Compound & Space group & System & Functional & Result & expt. \\
\hline
cubic MgY₂Ag & Fm-3m & - & DFT-r2SCAN & cell parameter a 7.433 Å & - \\
tetragonal MgGa₂ & I4/mmm & In-on-Mg substitution, site fraction 1/9 & DFT-r2SCAN & cell parameter a 3.035 Å; lattice constant c 12.09 Å; avg. dopant–NN distance (12 neighbors) 3.023 Å; relative change in mean atomic volume 1.313 % & - \\
tetragonal SnS & I4/m & (100) face, t_film = 16.6 Å & MS0 & valence band maximum below the vacuum level 5.27 eV & SnS (Pnma): ionisation energy = 4.71 eV (single crystal, (100) face, XPS valence band edge and secondary electron cutoff) \\
Y₂ZnIn & - & slab cut parallel to the (110) plane, thickness ≈ 8 Å, Ga substituted for the outermost In & DFT-HSE06 & electron work function 3.64 eV & - \\
monoclinic KVS₂O₈ & C2/m & neutral O vacancy (site 3 of 3), 36 atoms per supercell & r²SCAN+D3(BJ) & total spin moment m_s of the cell 6 μB; maximum spin magnetic moment on a single atom 1.645 μB & - \\
tetragonal Rb₂NiBr₅ & I4mm & (100) face, t_film = 14.9 Å & DFT-r2SCAN & specific surface energy 0.14 J/m^2 & - \\
hexagonal GeC & P-6m2 & Sn-on-Ge substitution (3-fold site), site fraction 1/16 & DFT-r2SCAN & cell parameter a 3.239 Å; lattice constant c 10.90 Å; avg. dopant–NN distance (3 neighbors) 2.112 Å; relative change in mean atomic volume 2.093 % & - \\
hexagonal Fe₆SiSn₂ & P-62m & - & PET-OMat-S (machine-learned potential) & bulk modulus B_0 111 GPa & - \\
L12 VPd₃ & - & Pt-on-Pd substitution, site fraction 1/24 & DFT-PBEsol & ΔE_sub -0.35 eV & - \\
tetragonal SrMgLaIn & P4mm & - & DFT-PBEsol & mean density of states in a window of roughly ±0.2 eV centred on E_F 0.794 states/eV per atom; average Fermi velocity 2.944 10⁵ m/s; Hill shear modulus 16.85 GPa; Young's modulus (Voigt–Reuss–Hill average) 43.21 GPa; elastic stiffness constant C11 43.65 GPa; elastic stiffness constant C12 26.44 GPa & - \\
orthorhombic Ag₃AsS₄ & Pmn2₁ & Re-on-As substitution, site fraction 1/4 & DFT-PBEsol & total spin moment m_s of the cell 1.925 μB & - \\
orthorhombic RuNi₅ & Pmmn & (010) face, t_film = 15.0 Å & HISS & electron work function 4.04 eV & - \\